DFT results

| formula | space group | case | expt. | functional | remark | mean atomic volume [Å3/atom] |
|---|---|---|---|---|---|---|
| iron(II) chloride (FeCl2) | P42/mnm, tetragonal | under biaxial strain of -2.4% in the (001) plane | unstrained FeCl2 (R-3m): volume = 21.91 Å³/atom (diffraction) | PET-OMat-S (machine-learned potential) | not the ground state | 20.7 |